formula, space group, system, functional, remark, volume per atom [Å³/atom], experiment
Cs3H2F, Immm, -, PET-MAD-S 1.6 (machine-learned potential), -, 30, -
AuBiTe2, #166, -, TPSS, -, 29, -
Br2HSc, #194, -, LDA+U, -, 18, -
OY4, #221, -, LDA, -, 22, -
AuSn, #11, -, r²SCAN+rVV10, -, 22, AuSn (P63/mmc): volume 22.35 Å³/atom (diffraction)
ZrSSe, P3m1, at 1.5 GPa, PET-OMat-S+D3(BJ) (machine-learned potential), -, 22, -
As2CaNi2, #164, -, AM05, -, 18, -
B2HfMo, #38, -, r²SCAN+SOC, -, 11, -
HgSe2Te2Zn3, #156, -, r²SCAN+D3(BJ)+SOC, -, 27, -
AsRhTi, #216, -, r²SCAN, -, 17, AsRhTi (Pnma): volume 14.88 Å³/atom (diffraction)
N3Nb2Ta, #194, -, GGA-PBEsol, -, 10, -
MgZn4Se4Te, Imm2, -, GGA-PBEsol, -, 24, -
Mo3Nb5, #123, P = 4.5 GPa, r²SCAN, -, 17, -
LaPdYZn, #38, -, r²SCAN, -, 25, -
CaGa3Mg, #119, -, BEEF-vdW, -, 22, -
BrI3MgZn, #1, -, r²SCAN+D3(BJ), -, 38, -
Cu4Ga2NiPt5, #12, P = 8 GPa, SOGGA, -, 13, -
NaHgSbS4, I-4, -, GGA-PBEsol, -, 29, -
CoMn4PdTa6, #139, -, r²SCAN, -, 15, -
B4N3P, #8, biaxially strained by -1.5% in the (001) plane, GFN1-xTB (tight binding), -, 7, -
Se2Te, #5, biaxially strained by -1.5% in the (010) plane, LDA, doubtful: it relaxed to a cell whose proportions differ from the given one's by over 8%, 25, -
AgCaLaPd, #216, -, LDA, -, 23, -
ordered ZnS0.75Se0.25, #8, -, Stillinger-Weber (force field), -, 21, -
W2N, P63/mmc, -, GGA-PBEsol, -, 12, -